As measured, ZrSiO4 (I41/a) has a volume of 10.09 Å³/atom (diffraction).
Q: What does PBEsol give for reidite (ZrSiO4) [I41/a]?
A: The mean atomic volume is 9.8 Å³ per atom.